{"formula": "Th2S3-type Ti2O3", "sg": "Pnma", "xc": "DFT (r2SCAN)", "formation enthalpy [eV/atom]": -3.18, "expt.": "Ti2O3 (trigonal, R-3c): formation enthalpy -1521 kJ/mol, or -3.153 eV/atom (298 K)"}
{"formula": "NaSrAs", "sg": "No. 189", "xc": "r2SCAN+rVV10", "atomic volume [Å³/atom]": 26.7, "expt.": "volume 27.04 Å³/atom (diffraction)"}